PBE0 gives K3Nb2AsSe11 [Cc] a theoretical VBM–CBM gap of 2.7 eV.

As measured, Cr2GaC (P63/mmc) has a bulk modulus of 188 GPa (MAX phase). r2SCAN0 gives chromium gallium carbide [P6_3/mmc] a bulk modulus of 145 GPa.

rVV10 predicts that skutterudite rhodium triarsenide has a modulus of elasticity in shear (isotropic) of 67.6 GPa, an orientation-averaged Young's modulus of 167 GPa, an isotropic Poisson's ratio of 0.238, a c11 of 204 GPa, a c12 of 58.0 GPa and a c13 of 58.0 GPa.

r²SCAN gives potassium lead chloride [P2_1/c] (remark: it relaxed far from the starting structure; the highest polar mode's) an ω_TO(Γ) of 215 1/cm.

As measured, MoOCl2 (C2/m) has a formation enthalpy of -126 kcal/mol (298 K). DFT-LDA gives MoOCl2 [C2/m] an E_form of -1.6 eV atom⁻¹.

Experimentally, PtHg (P4/mmm) has a = 2.971, c = 3.825 Å (diffraction). B3LYP gives L10 PtHg an a of 3.068 angstrom and a lattice constant c of 3.976 angstrom.

Experimentally, NaGe3P3 (Pmc21) has a volume of 22.51 Å³/atom (93 K, diffraction). BLYP predicts that NaGe3P3 [Pmc21] has a cell volume per atom of 25 A^3/atom.

Experimentally, Ba3Er2P4S16 (Pbcn) has a = 19.078, b = 10.241, c = 12.568 Å (293 K, diffraction, on the paper's own axes). r²SCAN predicts that Ba3Er2P4S16 [Pbcn] has an a of 19.251 angstrom, a b of 10.324 angstrom and a lattice constant c of 12.657 angstrom.

r2SCAN+U+rVV10, with HSE06's ε∞ predicts that CdCl2-type cobalt chloride (remark: with the DFT code's ε∞) has a static relative permittivity of 5.

r2SCAN+D3 gives Na2MnGe2Se6 [I4/mcm] (remark: D3 may have made this false) a Mn spin magnetic moment m_s of 4.29 μ_B.

r2SCAN+D4 predicts that sperrylite (platinum diarsenide) has a modulus of elasticity in shear (isotropic) of 101 GPa, an orientation-averaged Young's modulus of 250 GPa, an isotropic Poisson's ratio of 0.235, a c11 of 341 GPa, a c12 of 65.8 GPa and a c13 of 65.8 GPa.

DFT-LDA predicts that CsCl-type TmCd [Pm-3m] has a c33 of 95.8 GPa, a c44 of 51.1 GPa and a c66 of 51.1 GPa.

As measured, ScPd (Pm-3m) has a volume of 17.69 Å³/atom (diffraction). MACE-MPA-0 (a learned potential that was trained on PBE), at its own relaxed structure and not DFT's gives intermetallic ScPd [Pm-3m] a cell volume per atom of 18 A^3/atom.

r²SCAN gives θ-Fe4Al13 [C2/m] a cell volume per atom of 14 A^3/atom.

As measured, TbVO4 (I41/amd) has a bulk modulus of 122 GPa (zircon, powder, 300 K, high-pressure synchrotron XRD). r2SCAN0 gives terbium vanadate [I4_1/amd] a bulk modulus of 149 GPa.

GGA-PBE predicts that BaPd(IO3)4 [P1] has an a of 6.064 angstrom, a b of 7.549 angstrom, a lattice constant c of 8.211 angstrom, a lattice angle α of 105.16 deg, an interaxial angle β of 95.36 deg and a γ of 112.72 deg.

Measurements on Sn3N4 (Fd-3m) find a bulk modulus of 149 GPa (γ, spinel, equation of state). LAK gives spinel tin nitride [Fd-3m] a bulk modulus of 177 GPa.

When Nd2Zr2O7 (Fd-3m) is measured, a = 10.661 Å (pyrochlore). RPBE predicts that neodymium zirconate [Fd-3m] has an a of 10.847 angstrom.

r²SCAN gives Tl4Ta2S11 [P-1] an E_form of -0.7 eV atom⁻¹.

As measured, ZrSi2 (Cmcm) has a volume of 16.79 Å³/atom (diffraction). r²SCAN gives C49 zirconium disilicide a cell volume per atom of 17 A^3/atom.

Experiment gives Ni3B (Pnma) a volume of 9.48 Å³/atom (293 K, diffraction). GGA-PBE predicts that trinickel boride [Pnma] has a cell volume per atom of 9 A^3/atom.

r2SCAN+rVV10 predicts that K3Cr2P3S12 [P2_1/c] has an a of 9.711 angstrom, a b of 11.987 angstrom, a lattice constant c of 19.288 angstrom and an interaxial angle β of 113.69 deg.

In experiments on YRh (Pm-3m), a = 3.407 Å (B2 (CsCl type), superlattice lines not detected). r2SCAN+D3 gives B2 YRh [Pm-3m] an a of 3.397 angstrom.

BLYP predicts that CeWO4Cl [Pc] has an E_form of -2.7 eV atom⁻¹.